Computed values

We ran HSE06@PBE on an isolated sheet of PtSSe (+4.8% biaxial strain in its plane) and found that its calculated minimum direct band gap is 1.824 eV.
When AlInPSb [Pmm2] is calculated with HSE06, the calculated minimum direct band gap is 0.677 eV.
We ran GW (G0W0@PBEsol) on cubic cadmium monosulfide [F4̄3m] and found that its calculated minimum direct band gap is 1.888 eV. Experiment gives CdS (F-43m) a band gap of 2.42 eV (sphalerite, 298 K).
When cadmium(II) telluride (+1% uniaxial strain along [001], other dimensions held) is calculated with LDA, the calculated minimum direct band gap is 0.364 eV. In the lab, unstrained CdTe (F-43m) shows a band gap of 1.44 eV (298 K).
We ran HSE06@PBE on Zr₂HfBa₃O₉ [Cmmm] and found that its calculated minimum direct band gap is 5.315 eV.
We ran HSE06@PBE on Sn₂SrCaO₆ [P4/mmm] (at 8 GPa) and found that its calculated minimum direct band gap is 4.078 eV.
We ran PBEsol on cubic lead hafnium oxide [Pm3̄m] (started as Pm-3m) and found that its calculated minimum direct band gap is 2.393 eV. Experiment gives PbHfO3 (perovskite, Pbam) a band gap of 3.4 eV (optical measurement).
When Pb2SeTe [P4/mmm] (+1.5% uniaxial strain along [110]) is calculated with PBE, the calculated minimum direct band gap is 0.284 eV. Experiment gives unstrained PbSe0.5Te0.5 (alloy, Fm-3m) a band gap of 0.3 eV (300 K, optical gap).
When Ti₃ZrO₈ [P4̄m2] (-3.6% biaxial strain in the (110) plane, other dimensions held) is calculated with PBE, the calculated minimum direct band gap is 2.249 eV.
When Ge₂Si₃ [C2/m] is calculated with HSE06, the calculated minimum direct band gap is 1.434 eV.
We ran HSE06@PBE on SnGe3SeSTe2 [Pm] and found that its calculated minimum direct band gap is 1.196 eV.
We ran PBEsol on zinc monosulfide [P6₃mc] and found that its calculated minimum direct band gap is 2.095 eV. Measurements on ZnS (cubic, F-43m) find a band gap of 3.68 eV (298 K).
When SnCd₂GeO₆ [R3] is calculated with PBE, the calculated minimum direct band gap is 1.226 eV.
We ran HSE06 on B1 aluminium nitride and found that its calculated minimum direct band gap is 6.922 eV. Experimentally, AlN (F-43m) has a smallest direct gap of 5.93 eV (film, spectroscopic ellipsometry).
We ran HSE06 on HgZnSe2 [C2/m] (on the lattice of HgZnTe2) and found that its calculated minimum direct band gap is 0.557 eV.
When GaAlSe₃ [R32] is calculated with HSE06@PBE (remark: doubtful: the step to a band edge, which was taken from another method's bands, may not hold here), the calculated minimum direct band gap is 1.004 eV.